Computed values

Formula; Space group; System; Functional; Result; observed
SrSiO₃ (strontium metasilicate); Pm3̄m, cubic; uniaxial strain ∥ [110]: -2.4%, transverse dimensions constant; HSE; theoretical band gap 4.97 eV; -
intermetallic MoRhCu₂; P4/mmm, tetragonal; -; SCAN; "density of states within about 0.2 eV of the Fermi level 1.044 states/eV per atom; mean Fermi velocity 3.187 10⁵ m/s"; -
ordered In₁.₅Al₀.₅Se₃; R3, rhombohedral; (0001) plane strained biaxially by +0.75%; rev-vdW-DF2; theoretical band gap 0.00 eV; -
Ga2GeSe; I-42d; -; HISS; "elastic constant C33 105.0 GPa; elastic constant C44 49.65 GPa; highest zone-centre vibration of the computed cell 309.1 cm⁻¹; Poisson's ratio (Hill average) 0.244; longitudinal speed of sound in a polycrystal 4.784 km/s; transverse speed of sound in a polycrystal 2.785 km/s"; -
ordered Si₀.₅Ge₀.₅C; P4̄m2, tetragonal; -; PET-OMAD-S (machine-learned potential); "transverse speed of sound in a polycrystal 5.814 km/s; elastic Debye temperature 855.2 K"; -
GaBNAs; Pmc2₁, orthorhombic; -; GGA-PBEsol; bulk modulus 141 GPa; -
intermetallic ZrIrAuIn; F4̄3m, cubic; -; MACE-MPA-0 (machine-learned potential); "elastic constant C11 132.1 GPa; elastic constant C12 143.5 GPa; elastic constant C44 28.20 GPa"; -
CsRbLi₂Zn₂S₄; C2, monoclinic; -; optB88-vdW; mean electron mass 0.29 m_e; -
GaAlSb2; P3m1; +1% uniaxial strain along [0001]; GGA-PBEsol; volume 28.9 Å³/atom; -
A15 Fe; Pm-3n; -; optB88-vdW; net moment 2.25 μB/atom; Fe (α, bcc, Im-3m): saturation moment per atom = 2.216 μB
GdNi₂B₂C (gadolinium nickel borocarbide); I4/mmm, tetragonal; -; GGA-PBEsol; "density 8.002 g/cm³; mean distance to the nearest neighbour 1.851 Å; lattice constant a 3.542 Å; lattice constant c 10.20 Å; mean distance from the Gd site to its 4 nearest neighbours 2.505 Å"; a = 3.575, c = 10.354 Å (diffraction)
MgNi₂AuN (magnesium nickel gold nitride); P4/mmm, tetragonal; -; PBEsol+DMFT; "largest lasting moment of a d shell in the paramagnet 0.122 μB; largest instantaneous moment of a d shell 1.039 μB; mass enhancement of the quasiparticles 1.501"; -
intermetallic Ta₃Cr; P4/mmm, tetragonal; (100) plane strained biaxially by -1%; r²SCAN; volume 16.3 Å³/atom; -
intermetallic VMnRu₂; P4/mmm, tetragonal; -; optB86b-vdW; net moment 0.89 μB/atom; -
Ta₂WMoP₄ (tantalum tungsten molybdenum phosphide); Amm2, orthorhombic; -; HSE; density of states within about 0.2 eV of the Fermi level 0.294 states/eV per atom; -
Cu3Au-type Pt₃Cd; -; (001) plane strained biaxially by -0.8%; LDA; "density of states within about 0.2 eV of the Fermi level 0.867 states/eV per atom; mean Fermi velocity 4.530 10⁵ m/s; energy relative to the unstrained cell 1.201 meV/atom; mean in-plane stress, positive in tension -1.695 GPa"; -